compound & space group & experiment & theory & remark & formation energy [eV atom⁻¹] \\
\hline
Mg$_5$Zn$_2$Se$_7$ & Immm & - & r2SCAN & - & -1.18 \\
Zn$_6$SSe$_3$Te$_2$ & P3m1 & - & LDA & - & -0.59 \\
InScAl$_2$O$_6$ & P2$_1$/c & - & PBE & - & -2.57 \\
Hf$_2$TiSiO$_8$ & I$\bar{4}$m2 & - & RPBE & doubtful: it includes the strain energy of another functional's geometry & -2.92 \\
FePtNi$_6$ & P4/mmm & - & WC & doubtful: it includes the strain energy of another functional's geometry & -0.06 \\
ThPb & R-3m & - & PBEsol & - & -0.23 \\
Pd$_4$Al$_3$Pb & R3 & - & PET-MAD-S 1.6 (machine-learned potential) & - & -0.66 \\
ordered GaP$_{0.2}$As$_{0.8}$ & R3m & - & PBEsol & - & -0.33 \\
Ca3NiReSe7 & I4mm & - & PBEsol & - & -0.83 \\
Bi$_7$AsTe$_4$ & P3m1 & - & r2SCAN+rVV10 & doubtful: it includes the strain energy of another functional's geometry & -0.07 \\
Rb$_2$Ni$_6$O$_7$ & Pnnm & - & PBE+U & - & -1.12 \\
FeCoB2 & Amm2 & - & PBEsol & - & -0.43 \\
ilmenite-type zinc metasilicate & R$\bar{3}$ & ZnSiO3 (orthorhombic, Pbca): formation enthalpy = -1232 kJ/mol & LDA & - & -2.48 \\
TiWAl$_2$Ru$_2$ & Imm2 & - & r2SCAN & doubtful: it includes the strain energy of another functional's geometry & -0.27 \\
ordered Si$_{0.5}$Ge$_{2.5}$Sb$_4$ & Pm & - & rev-vdW-DF2 & doubtful: it includes the strain energy of another functional's geometry & 0.27 \\
ordered Hf$_{0.5}$Ti$_{0.5}$Si$_{0.5}$Ge$_{0.5}$ & Pmm2 & - & r2SCAN+rVV10 & doubtful: it includes the strain energy of another functional's geometry & -0.47 \\
Zn6S5Se & P3m1 & - & PBEsol & - & -0.78 \\
carborundum & Cm & SiC (F-43m): formation enthalpy = -73.1 kJ/mol (give or take 0.033, at 298 K) & PBEsol & - & 0.58 \\
ZrOTe & F$\bar{4}$3m & - & r2SCAN & - & -0.98 \\
SnGeSTe & R3m & - & PBE & doubtful: it includes the strain energy of another functional's geometry & -0.22 \\
TiPtS2Se2 & P2/m & - & PBE+D3(BJ) & - & -0.75 \\
WSO$_6$ & P4mm & - & revTPSS & - & -1.15 \\
hafnium(IV) silicate & F$\bar{4}$3m & HfSiO4 (I41/amd): formation enthalpy = -2050 kJ/mol (powder, 298 K, drop solution calorimetry) & PBE & - & -3.09 \\
NbMo$_3$O$_8$ & C2/m & - & PBEsol & - & -2.17 \\